Compound	Space group	Case	Functional	Result	lab value
ordered Sn<sub>0.5</sub>Ge<sub>0.25</sub>Si<sub>0.25</sub>	P3m1	(11-20) in-plane biaxial strain of +1.5%, no out-of-plane cell relaxation	HSE12s	density of states within about 0.2 eV of the Fermi level 0.148 states/eV per atom	-
V6SnSb	Pm-3	-	PBEsol	density of states within about 0.2 eV of the Fermi level 1.150 states/eV per atom; shear modulus (Hill average) 68.61 GPa; Young's modulus (Hill average) 183.1 GPa; elastic constant C11 320.1 GPa; elastic constant C12 116.5 GPa; elastic constant C44 52.42 GPa	-
HfNb<sub>8</sub>	I4/mmm	-	SCAN+rVV10	density of states within about 0.2 eV of the Fermi level 1.430 states/eV per atom	-
Ru<sub>3</sub>Zr<sub>5</sub>	P4/mmm	-0.75% strain applied along the [110] axis	r2SCAN+SOC	density of states within about 0.2 eV of the Fermi level 0.651 states/eV per atom; energy relative to the unstrained cell 0.507 meV/atom; uniaxial stress, positive in tension -1.189 GPa	-
CuAu-type NiPt	-	-	PBEsol	density of states within about 0.2 eV of the Fermi level 1.583 states/eV per atom; mean Fermi velocity 3.063 10⁵ m/s; spin polarisation near the Fermi level -37.31 %; largest spin moment on one atom 0.633 μB	Ni0.5Pt0.5 (alloy, Fm-3m): ordered moment 0.28 μB (for Ni, magnetic diffuse neutron scattering)
AgBaZn<sub>2</sub>	Fm-3m	constrained to the BaMgZn<sub>2</sub> lattice	MN15-L	density of states within about 0.2 eV of the Fermi level 0.921 states/eV per atom; mean Fermi velocity 4.034 10⁵ m/s	-
AuSTe<sub>2</sub>	Cm	-	rVV10	density of states within about 0.2 eV of the Fermi level 0.437 states/eV per atom; mean Fermi velocity 5.506 10⁵ m/s	-
Ir<sub>2</sub>W	Cmcm	constrained to the WNi<sub>2</sub> lattice	r2SCAN-L	density of states within about 0.2 eV of the Fermi level 0.549 states/eV per atom	-
PtSi<sub>2</sub>Zr<sub>2</sub>	P4/mbm	-	LDA	density of states within about 0.2 eV of the Fermi level 0.488 states/eV per atom	-
AgAl	P4/mmm	-	LDA	density of states within about 0.2 eV of the Fermi level 0.361 states/eV per atom; mean Fermi velocity 9.697 10⁵ m/s; Drude plasma energy (mean over directions) 8.403 eV; Drude plasma energy (in the basal plane) 8.311 eV; Drude plasma energy (along c) 8.583 eV; resistivity times mean free path, ρλ (mean over directions) 7.864 10⁻¹⁶ Ω m²	-
SbSc<sub>2</sub>Se	R-3m	-	HSE06	density of states within about 0.2 eV of the Fermi level 0.393 states/eV per atom; mean Fermi velocity 5.923 10⁵ m/s; shear modulus (Hill average) 48.52 GPa; Young's modulus (Hill average) 120.7 GPa; elastic constant C11 136.4 GPa; elastic constant C12 39.33 GPa	-
CuSr	R-3m	-3% strain applied along the [0001] axis	PBEsol	density of states within about 0.2 eV of the Fermi level 0.566 states/eV per atom; mean Fermi velocity 4.686 10⁵ m/s; energy relative to the unstrained cell 2.867 meV/atom; uniaxial stress, positive in tension -0.953 GPa	-